DFT results

| formula | space group | case | theory | remark | result | experiment |
|---|---|---|---|---|---|---|
| Ti4TaN5 | #71 | - | vdW-DF2 | - | density of states within about 0.2 eV of the Fermi level 0.516 states/eV per atom | - |
| AlBN2 | P3m1 | - | PBEsol | - | density 3.327 g/cm³; mean distance to the nearest neighbour 1.641 Å; lattice constant a 2.851 Å; lattice constant c 4.665 Å; mean distance from the B site to its 4 nearest neighbours 1.676 Å | - |
| MnZrO3 | R-3 | - | rev-vdW-DF2+U | - | electron effective mass 2.03 m_e | - |
| InAlO3 | #160 | - | MACE-MPA-0 (machine-learned potential) | - | volume 11 Å³/atom | - |
| CuCl2 (copper(II) chloride) | - | two-dimensional (2D) nanosheet, uniaxial strain of +3% in the sheet plane, transverse to the shortest primitive vector | PBE | doubtful | ionization potential 6.6 eV | - |
| AlBNAs | #187 | - | LDA | - | bulk modulus 80 GPa | - |
| CaIrO3-type sodium magnesium fluoride | - | - | LDA | - | volume 10 Å³/atom | NaMgF3 (Pnma): volume = 11.27 Å³/atom (275 K, diffraction) |
| CaSnO2 | - | two-dimensional (2D) nanosheet, strained +1.6% along both in-plane axes | PBE | - | ionization potential 3.9 eV | - |
| TiRuNi2Si8 | P2/m | at 2 GPa | r2SCAN | - | longest distance from Ru to its first shell of neighbours 2.662 Å; change in volume -1.255 % | - |
| BaPbTi2O6 | #25 | - | PBEsol | doubtful | electron effective mass 0.67 m_e | - |
| TiNb3Co8 | #115 | - | optB88-vdW | - | density of states within about 0.4 eV of the Fermi level 1.556 states/eV per atom; largest spin moment on one atom 0.005 μB | - |
| PbZn4Se5 | #44 | - | MACE-MPA-0 (machine-learned potential) | without LO-TO splitting | highest zone-center phonon 206 cm-1 | - |